First-principles data

Within PBEsol, the Zr-Fe-In compound Zr₂FeIn (P4/mmm) is found to have a reflectance R at λ = 589 nm of 58.52 %, a refractive index at 589 nm of 3.746, an extinction coefficient κ (λ = 589 nm) of 3.688, a refractive index at 193 nm of 1.021 and an extinction coefficient κ (λ = 193 nm) of 2.458.

Pb₂Zn₂SeTe₃ (P4̄m2) (with the lattice vectors of Cd₂Zn₂SeTe₃) was studied in PBEsol, where its reflectance R at λ = 589 nm equals 37.67 %, its refractive index at 589 nm equals 3.751, its extinction coefficient κ (λ = 589 nm) equals 1.224, its refractive index at 193 nm equals 1.345 and its extinction coefficient κ (λ = 193 nm) equals 2.231.

the Mo-Co-Pt compound MoCo₃Pt₄ (I4/mmm) was studied in r2SCAN-L, where its reflectance R at λ = 589 nm equals 72.43 %, its refractive index at 589 nm equals 3.669, its extinction coefficient κ (λ = 589 nm) equals 5.606, its refractive index at 193 nm equals 1.159 and its extinction coefficient κ (λ = 193 nm) equals 1.874.

When unstrained Ge (Fd-3m) is measured, the refractive index is 4 (rounded). 4H-Ge (P63/mmc) (+3% shear strain between [11-20] and [1-100]) was studied in TPSS (remark: doubtful: the k-mesh, or the interpolation on it, may be too coarse), where its reflectance R at λ = 589 nm equals 49.02 % and its refractive index at 589 nm equals 4.781.

Cs₃H₂F (Cmcm) was studied in PBE0, where its reflectance R at λ = 589 nm equals 5.695 %, its refractive index at 589 nm equals 1.627, its extinction coefficient κ (λ = 589 nm) equals 0.000, its refractive index at 193 nm equals 1.752 and its extinction coefficient κ (λ = 193 nm) equals 0.269.

Within LDA, Mg₃Y₃PtAuAl (P6̄) is found to have a reflectance R at λ = 589 nm of 62.12 %, a refractive index at 589 nm of 2.196, an extinction coefficient κ (λ = 589 nm) of 3.602, a refractive index at 193 nm of 1.052 and an extinction coefficient κ (λ = 193 nm) of 1.949.

Within r²SCAN, tungsten silver oxide (W₃AgO₈) (C2/m) is found to have a reflectance R at λ = 589 nm of 21.88 %, a refractive index at 589 nm of 1.307, an extinction coefficient κ (λ = 589 nm) of 1.170, a refractive index at 193 nm of 1.370 and an extinction coefficient κ (λ = 193 nm) of 0.863.

Within PBEsol, potassium mercury fluoride (K₂HgF₆) (Fm3̄m) is found to have a reflectance R at λ = 589 nm of 10.06 %, a refractive index at 589 nm of 1.208, an extinction coefficient κ (λ = 589 nm) of 0.705, a refractive index at 193 nm of 1.586 and an extinction coefficient κ (λ = 193 nm) of 0.232.

the Mn-Fe-Pd-Ni compound MnFe₄Pd₄Ni (P4mm) was studied in r²SCAN, where its reflectance R at λ = 589 nm equals 59.80 %, its extinction coefficient κ (λ = 589 nm) equals 3.652, its refractive index at 193 nm equals 1.019 and its extinction coefficient κ (λ = 193 nm) equals 1.848.

Experimentally, ZnTe (F-43m) at ambient pressure has a refractive index of 3.04 (at 600 nm, 293 K, recommended fit to published measurements). Within revTPSS, zinc telluride (P6₃/mmc) (at 4 GPa) is found to have a reflectance R at λ = 589 nm of 32.80 %, a refractive index at 589 nm of 3.645, an extinction coefficient κ (λ = 589 nm) of 0.346, a refractive index at 193 nm of 1.501 and an extinction coefficient κ (λ = 193 nm) of 2.181.

lead ruthenium tantalum oxide (Pb₂RuTaO₆) (P4/mmm) was studied in r²SCAN, where its reflectance R at λ = 589 nm equals 24.92 %, its refractive index at 589 nm equals 2.975, its extinction coefficient κ (λ = 589 nm) equals 0.218, its refractive index at 193 nm equals 2.122 and its extinction coefficient κ (λ = 193 nm) equals 1.836.

Within rev-vdW-DF2, titanium selenide (TiSe₅) (Cmcm) (+1.2% equibiaxial strain in (010)) is found to have a reflectance R at λ = 589 nm of 43.26 %, a refractive index at 589 nm of 2.505, an extinction coefficient κ (λ = 589 nm) of 2.318, a refractive index at 193 nm of 1.176 and an extinction coefficient κ (λ = 193 nm) of 1.273.